Computed values

Compound & Symmetry & Case & experimental value & Method & Theoretical VBM–CBM gap [eV] \\
\hline
cubic BAs & - & biaxially strained by +1% in the (110) plane & unstrained BAs (zincblende, F-43m): band gap 1.83 eV (single crystal, UV-Vis transmission) & HSE06 & 1.78 \\
Al$_{2}$NP & Pmn2$_{1}$, no. 31 & biaxially strained by -1% in the (001) plane & - & r²SCANh & 1.16 \\
VWN2 & Pmm2 & - & - & PBEsol & 0.00 \\
ZnTiPt$_{6}$ & P4/mmm, no. 123 & - & - & HSE06 & 0.00 \\